{"formula": "Al6P4SbAs", "sg": "C222", "xc": "DFT (r2SCAN)", "volume [Å³/atom]": 22.2}
{"formula": "C10H10O4Te2", "sg": "P-1", "case": "at 0.5 GPa", "xc": "rVV10", "volume [Å³/atom]": 10.9}
{"formula": "Zr2I5Br", "sg": "Amm2", "xc": "vdW-DF3-opt2", "volume [Å³/atom]": 36.6}
{"formula": "C₂Cr₂MoNb", "sg": "Pm", "xc": "HSE03", "volume [Å³/atom]": 11.3}
{"formula": "Al₃Ir₇", "sg": "C2/m", "xc": "DFT (r2SCAN)", "volume [Å³/atom]": 14.0}
{"formula": "Bi2SbS4", "sg": "Imma", "xc": "DFT (r2SCAN)", "volume [Å³/atom]": 26.6}
{"formula": "AlSc₅Zn₄", "sg": "P4/mmm", "xc": "HSE12s", "volume [Å³/atom]": 19.1}
{"formula": "CdCoO₂", "sg": "P4/nmm", "xc": "SevenNet-l3i5 (machine-learned potential)", "remark": "not the ground state", "volume [Å³/atom]": 12.1}
{"formula": "GeTa", "sg": "Fm3̄m", "xc": "MS1", "volume [Å³/atom]": 17.5}
{"formula": "Al₃Ni", "sg": "Pmmm", "case": "under biaxial strain of -1.6% in the (001) plane", "xc": "DFT-PBEsol", "volume [Å³/atom]": 13.8}
{"formula": "CuFeIr₆", "sg": "P4/mmm", "xc": "PET-OMat-S (machine-learned potential)", "volume [Å³/atom]": 13.9}
{"formula": "ordered Na₂Li₂Hf₀.₅Ti₀.₅O₄", "sg": "P1̄", "xc": "DFT (r2SCAN)", "volume [Å³/atom]": 11.3}
{"formula": "Sr2IrPt3Tl4", "sg": "P-4m2", "xc": "DFT-PBEsol", "volume [Å³/atom]": 23.3}
{"formula": "GeMgP₂", "sg": "I4̄2d", "xc": "PBEsol+D3", "volume [Å³/atom]": 21.5}
{"formula": "Au3AgPb4", "sg": "R3m", "xc": "SevenNet-l3i5 (machine-learned potential)", "volume [Å³/atom]": 25.4}
{"formula": "BiCaPSr₂", "sg": "P4/mmm", "case": "under 6 GPa pressure", "xc": "DFT (LDA)", "volume [Å³/atom]": 29.6}
{"formula": "Nb₂Te₆W", "sg": "C2/m", "xc": "rev-vdW-DF2", "volume [Å³/atom]": 26.4}
{"formula": "LaLi₂S₄Y", "sg": "I4̄m2", "xc": "DFT-PBEsol", "volume [Å³/atom]": 21.5}
{"formula": "CdK₂SiTe₄", "sg": "Fmm2", "case": "under biaxial strain of +0.75% in the (010) plane", "xc": "r²SCAN+rVV10", "volume [Å³/atom]": 32.6}
{"formula": "CoRu₅Sn₆", "sg": "C2/m", "case": "under biaxial strain of -2.4% in the (001) plane", "xc": "CHGNet 0.3.0 (machine-learned potential)", "volume [Å³/atom]": 19.3}
{"formula": "BeCd3S2Se2", "sg": "R3m", "xc": "PET-OMat-S (machine-learned potential)", "volume [Å³/atom]": 24.8}
{"formula": "Ag₈Ti₅V", "sg": "Cmmm", "case": "under biaxial strain of -2.4% in the (001) plane", "xc": "SevenNet-0 (machine-learned potential)", "remark": "not the ground state", "volume [Å³/atom]": 17.1}
{"formula": "Ag2InSeS2", "sg": "Cc", "xc": "DFT-PBEsol", "volume [Å³/atom]": 24.2}
{"formula": "CdLuSn₂", "sg": "P4/nmm", "xc": "DFT-PBEsol", "volume [Å³/atom]": 23.2}
{"formula": "As₃Cd₂PPbSn", "sg": "P1", "xc": "SCAN+rVV10", "volume [Å³/atom]": 27.9}
{"formula": "Bi₂CdSn₂", "sg": "I4/mmm", "xc": "DFT-PBEsol", "volume [Å³/atom]": 29.3}
{"formula": "Hf₂NbO₈Zr", "sg": "P4̄2m", "xc": "LAK", "volume [Å³/atom]": 11.4}
{"formula": "ordered Mg₀.₅Zn₀.₅In", "sg": "R3̄m", "xc": "DFT-PBEsol", "volume [Å³/atom]": 21.5}
{"formula": "C2H4N2S2", "sg": "P21/c", "case": "at 4 GPa", "xc": "rVV10", "volume [Å³/atom]": 10.3}
{"formula": "Ruddlesden-Popper Sr2TiO4", "sg": "I4/mmm", "case": "+0.5% biaxial strain in the (001) plane", "xc": "CHGNet 0.3.0 (machine-learned potential)", "volume [Å³/atom]": 14.1, "lab value": "unstrained Sr2TiO4 (I4/mmm): volume = 13.58 Å³/atom (diffraction)"}
{"formula": "SiGeSb2Se6", "sg": "R-3", "case": "R-3 order with 0% unlike pairs", "xc": "BEEF-vdW", "volume [Å³/atom]": 29.9}
{"formula": "CsKSn2As2", "sg": "P3m1", "xc": "DFT-PBEsol", "volume [Å³/atom]": 32.9}